At the PBEsol level, the (100) surface of LaRhPdSi2 (I-4m2) (8.3 Å film) shows a surface energy per unit area of 1.49 J/m².

According to optB88-vdW, CaPt2SiZn (#129) has an average DOS within approximately ±0.4 eV of the Fermi level of 0.466 states/eV per atom.

At the LDA level, B2 FeSi shows an average DOS within approximately ±0.4 eV of the Fermi level of 0.490 states/eV per atom.

At the PET-OMat-S (machine-learned potential) level, AlAu4MgZn2 (#166) shows a bulk modulus B_0 of 97 GPa.

At the r2SCAN level, RbLiZnO2 (C2/m) shows an average volume per atom of 13.6 Å3/atom.

According to HISS, Ag3Au3In5Pd3Sn (#146) (remark: doubtful: the cell and its end members may not have kept one structure) has an enthalpy of mixing ΔH_mix from the P3m1 end members PdAuAgSn2 and PdAuAgIn2 of -13.04 meV atom⁻¹.

According to HSE06, the (101) face of Ba2Zn (#140) (13.7 Å thick) (remark: doubtful: it includes the strain energy of another functional's geometry) has a surface energy per unit area of 0.37 J/m².

According to LDA, a neutral missing selenium atom (4-fold site) in Co4InSe8 (#216) (26-atom host supercell) has an average DOS within approximately ±0.4 eV of the Fermi level of 0.729 states/eV per atom.

At the r2SCAN level, FeSi-type RuSi (#198) shows a calculated maximum gap around the Fermi energy of 0.287 eV and a calculated energy gap between occupied and unoccupied states of 0.287 eV. Experimentally, RuSi (P213) has a band gap of 0.26 eV (electrical transport).

According to HSE06, CuNZr3 (#63) has an average volume per atom of 16.5 Å3/atom.

According to WC, a neutral missing molybdenum atom (5-fold site) in Mo2N4Ta3W (#99) (40-atom cell, chemical potentials of the pure elements) (remark: doubtful: it includes the strain energy of another functional's geometry) has a formation energy E_f of 1.14 eV.

At the r2SCAN level, Cu5Pt4 (#139) shows a heat of formation of -0.11 eV atom⁻¹.

At the mBEEF level, a calcium-for-scandium substitution in KRbS4Sc2 (#187) (substituted fraction x = 1/8) (remark: doubtful: the moment doesn't fit the electron count, so bands are partly filled on this k-mesh) shows a calculated maximum gap around the Fermi energy of 2.294 eV and a calculated energy gap between occupied and unoccupied states of 0.000 eV.

According to r2SCAN, a titanium-for-vanadium substitution in HfO10V2W (#75) (substituted fraction x = 1/4) has a c-axis lattice parameter of 4.005 angstrom, a doped-site bond distance d_avg, averaged over the 4 nearest neighbours of 1.832 angstrom and a relative change in volume per atom of 0.145 %.

At the HSE06 level, the (001) face of SScSe (#12) (10.1 Å thick) shows a calculated E_g of 1.91 eV.

According to r2SCAN, a gallium-for-tin substitution in Sn2Sr (#164) (substituted fraction x = 1/18) has a calculated energy gap between occupied and unoccupied states of 0.000 eV.

According to PBEsol, the (11-20) surface of HfTeH2 (R3m) (7.1 Å film) has an electron affinity (EA) of 3.90 eV.

At the PBEsol level, Sc3PtZn3Si2 (P31m) shows an average DOS within approximately ±0.4 eV of the Fermi level of 0.407 states/eV per atom.

At the HSE06 level, the (001) face of Co2InY (#51) (14.1 Å thick) shows a calculated E_g of 0.00 eV.

At the r2SCAN+D3(BJ) level, a 2D sheet of PbFCl-type BiBrO (thickness of 3 layers) shows a VBM depth below vacuum of 7.42 eV. As measured, BiBrO (P4/nmm) has an ionisation energy of 5.94 eV (as-prepared powder, UPS).

According to MACE-MPA-0 (machine-learned potential), KNbO9Rb2Ta2 (#156) has a bulk modulus B_0 of 99 GPa.

According to PBEsol, a tin-for-platinum substitution in α-Pt2Si (substituted fraction x = 1/16) (remark: doubtful) has a substitution energy E_sub of 2.98 eV.

According to HISS, the (101) surface of V4Ru4Ni5 (I4/m) (10.4 Å film) has a WF of 4.16 eV.

At the r2SCAN level, Ni substituting for Pt in Ti2Pt2Pd (P4/mbm) (1 in 12) shows a lattice parameter a of 7.273 angstrom, a c-axis lattice parameter of 2.989 angstrom, a doped-site bond distance d_avg, averaged over the 11 nearest neighbours of 2.659 angstrom and a relative change in volume per atom of -1.145 %.

At the HSE06 level, the (100) face of Ge2La2OY2 (#139) (4.5 Å thick) (remark: doubtful: it includes the strain energy of another functional's geometry) shows a surface energy per unit area of 0.94 J/m².

At the LDA level, the (110) surface of PtNi4 (I4/m) (8.0 Å film) shows a total magnetic moment per atom of 0.58 μB/atom.

At the r2SCAN level, the (11-20) face of AlBNP (#156) (9.5 Å thick) shows a VBM depth below vacuum of 5.17 eV.

According to MACE-MPA-0 (machine-learned potential), the (010) face of AlCu4Zn (#12) (3.5 Å thick) has a surface energy per unit area of 1.40 J/m².

According to HSE06, a zirconium-for-tantalum substitution (site 1 of 3) in C8Hf3NbTa4 (#10) (substituted fraction x = 1/8) (remark: doubtful: it includes the strain energy of another functional's geometry) has a substitution energy E_sub of -0.39 eV.

At the rMS-RPBEl level, ScFeSi (P4/nmm) (remark: doubtful: it includes the strain energy of another functional's geometry) shows a heat of formation of -0.60 eV atom⁻¹.

According to r2SCAN+D4, a selenium-for-bromine substitution (6-fold site) in BaBr5CsLi2 (#123) (substituted fraction x = 1/20) has a substitution energy E_sub of 3.15 eV.

At the r2SCAN level, a neutral missing scandium atom in Ga3NiSc3Si2 (#157) (27-atom host supercell) shows an average displacement of first-nearest-neighbor atoms away from the defect site of -0.034 angstrom and a maximum change in position of a host atom of 0.072 angstrom.